DFT results

- orthorhombic Al2As5Ga2In [#44]: TPSS (remark: doubtful: it includes the strain energy of another functional's geometry) formation energy -0.36 eV/atom
- monoclinic HfSi4Ti2Zr [#6], (010) biaxial strain, ε_∥ = +3%, ε_⊥ = 0: GGA-PBEsol average DOS within approximately ±0.2 eV of the Fermi level 0.332 states/eV per atom, energy difference ΔE with respect to the unstrained lattice 29.23 meV/atom, average of the two in-plane principal stresses (tension taken as positive) 9.353 GPa
- alpha-Li2O, +1% (111) biaxial strain: PBE+D3(BJ) (remark: without LO-TO splitting) highest Γ-point phonon frequency 552 cm⁻¹ [expt.: unstrained Li2O (antifluorite, Fm-3m): highest zone-centre phonon = 520 cm⁻¹ (powder, Raman spectroscopy)]
- Mg3Zn2S5 [Immm]: PET-OMat-S (machine-learned potential) mean atomic volume 17.4 Å3/atom
- GaS, 2D sheet: GGA-PBE average distance from each atom to its closest neighbor 2.358 Å, vertical height h between the lowest and highest atoms 4.646 Å, unit-cell parameter a 3.626 Å, average of the 3 shortest interatomic distances from the S site 2.358 Å
- orthorhombic IrNiSi [#38]: RPBE formation energy -0.45 eV/atom
- HfZrO4 [P21], +2.4% biaxial strain in the (010) plane: GGA-PBEsol mean atomic volume 11.8 Å3/atom
- PbSe, 2D sheet, uniaxial strain of +0.5% in the sheet plane, transverse to the shortest primitive vector: revPBE electron effective mass m* 0.12 m₀
- trigonal CsF6HfRb [#156], +2% [11-20] uniaxial strain: HSE06@PBE computed min. direct gap 9.173 eV
- monoclinic HfN3Nb2 [#12]: PET-MAD-S 1.6 (machine-learned potential) (remark: without LO-TO splitting) highest Γ-point phonon frequency 551 cm⁻¹
- hexagonal HfSTe [#186]: GGA-PBE computed electronic band gap 0.00 eV
- trigonal Co4Fe3Ni2Sn3 [#164]: PET-OMat-S (machine-learned potential) (remark: without LO-TO splitting) highest Γ-point phonon frequency 228 cm⁻¹
- La2RuAlO6 [P4/mmm]: LAK average DOS within approximately ±0.2 eV of the Fermi level 0.160 states/eV per atom, spin polarization P close to the Fermi level -96.59 %
- TaNbO5 [Pmn21], +2.4% biaxial strain in the (001) plane: GGA-PBE longest Ta bond length in the first coordination shell 2.218 Å, ε_⊥ (normal to the (001) plane) -1.900 %
- monoclinic CuFeI4 [#8], -1.5% (001) biaxial strain: LDA average DOS within approximately ±0.2 eV of the Fermi level 1.160 states/eV per atom, spin polarization P close to the Fermi level -37.59 %, largest single-site spin moment (m_max) 3.226 μB
- Sr3CrFeO6 [R-3c]: r²SCAN largest single-site spin moment (m_max) 4.050 μB